Calculated properties

Formula  Symmetry  System  measured  Theory  Remark  Result
GeSiO$_4$  No. 12  at a pressure of 6 GPa  -  HSE06@PBE  -  calculated direct band gap 5.266 eV
NaNbO3  R3c  -  -  LDA  doubtful: it includes the strain energy of another functional's geometry  structural energy difference relative to the Cmcm form -9.32 meV/atom
NaTaO3  R3c  -  NaTaO3 (Pnma): optical gap = 4.0 eV (at room temperature, from the onset of optical absorption)  PBE  -  calculated direct band gap 2.907 eV
SnSc$_2$Te$_4$ (tin scandium telluride)  -  2D sheet  -  PBE  without LO-TO splitting  highest Γ-point phonon frequency 228 cm^-1
SZO  No. 221  lattice fixed to that of SrTiO$_3$  -  r²SCAN0  -  calculated direct band gap 6.419 eV
Rh-Co-Pt compound RhCoPt$_2$  No. 12  -  -  PBEsol  -  lattice parameter a 8.898 angstrom; unit-cell parameter b 2.695 angstrom; unit-cell edge length c 4.661 angstrom; density ρ 16.68 g/cc; average nearest-neighbour interatomic distance 2.658 angstrom; cell angle beta (conventional cell) 100.3 deg
TiGeO4  Cmmm  -  -  GW (G0W0@PBEsol)  -  calculated direct band gap 2.893 eV
scandium niobate  No. 65  -  -  r²SCAN  -  CBM effective mass 0.87 mₑ
TiV$_3$O$_8$ (titanium vanadium oxide)  No. 47  -  -  PBE  -  average volume per atom 10.1 Å³ per atom
wurtzite MgTe  P63mc  +1.5% biaxial strain in the (10-10) plane  -  PBE  -  hole effective mass m$_h$* harmonically averaged over directions 0.508 mₑ; energy difference ΔE with respect to the unstrained lattice 2.462 meV/atom; mean in-plane stress (negative in compression) 0.774 GPa
rock-salt indium(III) arsenide  No. 225  -  InAs (F-43m): volume = 27.79 Å³/atom (diffraction)  PBEsol  -  average volume per atom 22.5 Å³ per atom
YInGa4Al2N8  Pm  -2.4% uniaxial strain along [100]  -  PBE  -  hole effective mass m$_h$* harmonically averaged over directions 0.931 mₑ
Mg$_2$SiSe$_6$S  -  2D sheet  -  HSE06@PBE  doubtful  E$_{vac}$ − E$_{CBM}$ 4.39 eV
WMoO$_6$ (tungsten molybdenum oxide)  No. 26  biaxial ε$_∥$ = +1.5%, (001) plane  -  vdW-DF-C09  -  CBM effective mass 0.97 mₑ
tungsten mononitride  No. 186  at a pressure of 8 GPa  -  PBE  without LO-TO splitting  highest Γ-point phonon frequency 729 cm^-1
HfZr$_3$O$_8$ (hafnium zirconium oxide)  No. 25  +2.4% [001] uniaxial strain, lateral dimensions fixed  -  PBEsol  -  average nearest-neighbour interatomic distance 2.063 angstrom; shortest bond length from O to its first coordination sphere 2.054 angstrom; maximum distance from O to its first-shell neighbors 2.656 angstrom
GdYTe$_2$ (gadolinium yttrium telluride)  No. 187  biaxial ε$_∥$ = +1.2%, (11$\bar{2}$0) plane  -  PBEsol  -  relative change in the (11$\bar{2}$0) interplanar spacing -0.977 %
GaAl$_3$Sb$_4$ (gallium aluminum antimonide)  No. 38  -  -  r²SCAN  -  bulk modulus 55 GPa
Sn4SSe7  Pm  -  -  r²SCAN+D3(BJ)  -  lattice parameter a 6.588 angstrom; unit-cell parameter b 3.806 angstrom; unit-cell edge length c 12.38 angstrom; density ρ 5.668 g/cc; average nearest-neighbour interatomic distance 2.680 angstrom; cell angle beta (conventional cell) 90.01 deg
ZnGaAlO$_4$ (zinc gallium aluminum oxide)  No. 160  shear strain of +1.12% between the [11$\bar{2}$0] and [1$\bar{1}$00] directions  -  PBEsol  -  energy difference ΔE with respect to the unstrained lattice 0.197 meV/atom; τ$_{shear}$ 0.548 GPa
germania  No. 141  lattice fixed to that of TiO$_2$  unstrained GeO2 (rutile, P42/mnm): band gap = 4.68 eV (10 K, optical absorption)  GW (G0W0@PBEsol)  -  calculated direct band gap 3.747 eV
CuPt-ordered InGaSb$_2$  No. 160  -2% axial strain in the [11$\bar{2}$0] direction  unstrained Ga0.5In0.5Sb (alloy, F-43m): band gap = 0.43 eV  AM05  -  calculated VBM–CBM gap 0.00 eV
Ag-Cu-Al compound AgCuAl$_2$  No. 156  -  -  LDA  -  density of electronic states g(E) within roughly 0.2 eV on either side of the Fermi level 0.276 states/eV per atom; mean magnitude of the group velocity on the Fermi surface 8.503 10⁵ m/s
BiVS$_4$ (bismuth vanadium sulfide)  No. 187  -2.4% axial strain in the [1$\bar{1}$00] direction  -  PBE+D3(BJ)  -  average volume per atom 19.9 Å³ per atom